First-principles data

HfTi2Ta3N6 (Pmm2), -0.75% uniaxial strain along [001]; PW91; electronic density of states near the Fermi level (within about 0.4 eV) 0.416 states/eV per atom
RuAl2N3 (Pmmn); r²SCAN; electronic density of states near the Fermi level (within about 0.4 eV) 0.319 states/eV per atom
TaNb3S8 (P2/m); LDA; electronic density of states near the Fermi level (within about 0.4 eV) 0.575 states/eV per atom
LaCrGe3 (P63/mmc), spins alternating (10-10) planes; LDA; electronic density of states near the Fermi level (within about 0.4 eV) 0.476 states/eV per atom; largest atomic spin magnetic moment 1.330 Bohr magnetons; vs measured: LaCrGe3 (P63/mmc): ordered moment 1.22 μB (for Cr, by neutron diffraction)
TiTa2NbCo8 (R3m); r2SCAN+rVV10; electronic density of states near the Fermi level (within about 0.4 eV) 1.081 states/eV per atom; spin polarization near the Fermi level 1.91 %; largest atomic spin magnetic moment 1.450 Bohr magnetons
NbW2MoSe8 (Imm2), +0.75% biaxial strain in the (010) plane; PBE+D3(BJ) (remark: doubtful); electronic density of states near the Fermi level (within about 0.4 eV) 0.277 states/eV per atom
NbTi2C2Si (P-6m2); LAK (remark: doubtful: the average over energy may be far from the value at the Fermi level itself, and can even change the other way); electronic density of states near the Fermi level (within about 0.4 eV) 0.362 states/eV per atom
TiTe2 (Fd-3m); GGA-PBE; electronic density of states near the Fermi level (within about 0.4 eV) 0.480 states/eV per atom
MnZn5O6 (P3m1), +3% uniaxial strain along [11-20]; LDA; electronic density of states near the Fermi level (within about 0.4 eV) 0.059 states/eV per atom; spin polarization near the Fermi level 62.77 %; largest atomic spin magnetic moment 4.431 Bohr magnetons
PbSi3C3Sn (P3m1), +3% uniaxial strain along [11-20]; rev-vdW-DF2 (remark: doubtful: the cells may differ in a second way, such as a distortion that only some of them made, so their differences needn't come from the stated change); electronic density of states near the Fermi level (within about 0.4 eV) 0.207 states/eV per atom; E(ε) − E(0) 7.747 meV atom⁻¹
Al2Ir (I4/mcm), on the lattice of Al2Cu; GGA-PBEsol; electronic density of states near the Fermi level (within about 0.4 eV) 0.661 states/eV per atom; largest atomic spin magnetic moment 0.000 Bohr magnetons; spin polarization near the Fermi level -1.42 %
HfNi12Ga3 (P4/mmm), -1% biaxial strain in the (001) plane; GGA-PBE (remark: doubtful); electronic density of states near the Fermi level (within about 0.4 eV) 0.766 states/eV per atom; spin polarization near the Fermi level -2.01 %
NbW3Se8 (Pmm2), +1.2% uniaxial strain along [100]; PBE+D3(BJ); electronic density of states near the Fermi level (within about 0.4 eV) 0.262 states/eV per atom; E(ε) − E(0) 1.473 meV atom⁻¹; uniaxial stress (tension positive) 2.025 GPa
HfNbTi2O8 (Pmmm), at 16 GPa; AM05; electronic density of states near the Fermi level (within about 0.4 eV) 0.375 states/eV per atom
Pd4S5F3 (Imm2); GGA-PBE; electronic density of states near the Fermi level (within about 0.4 eV) 0.528 states/eV per atom
Sn7Si5 (P3m1); r²SCAN; electronic density of states near the Fermi level (within about 0.4 eV) 0.156 states/eV per atom
WTa5N6 (C2/m); LDA; electronic density of states near the Fermi level (within about 0.4 eV) 0.301 states/eV per atom
Ta2NbTiN4 (P3m1); GGA-PBEsol; electronic density of states near the Fermi level (within about 0.4 eV) 0.306 states/eV per atom
TiW3Co8 (P-4m2), on the lattice of TiNb3Co8; GGA-PBE (remark: doubtful: the run may have ended in a false, metastable or unconverged electronic or spin state); electronic density of states near the Fermi level (within about 0.4 eV) 1.616 states/eV per atom; largest atomic spin magnetic moment 0.000 Bohr magnetons
Cs2Rb2NBr (Pm), on the lattice of Cs2Rb2NCl; GGA-PBEsol (remark: doubtful); electronic density of states near the Fermi level (within about 0.4 eV) 0.246 states/eV per atom
CrTiCN (Cm); r²SCAN; electronic density of states near the Fermi level (within about 0.4 eV) 0.153 states/eV per atom; largest atomic spin magnetic moment 2.300 Bohr magnetons
Na8Li3InPb4 (P-6m2); GGA-PBE; electronic density of states near the Fermi level (within about 0.4 eV) 0.491 states/eV per atom
Mn2PCl (P4mm); rev-vdW-DF2 (remark: doubtful); electronic density of states near the Fermi level (within about 0.4 eV) 0.451 states/eV per atom
Sb10Te3 (R-3m), -1.5% biaxial strain in the (0001) plane; GGA-PBEsol; electronic density of states near the Fermi level (within about 0.4 eV) 0.221 states/eV per atom; E(ε) − E(0) 3.670 meV atom⁻¹; average in-plane stress (tensile positive) -1.195 GPa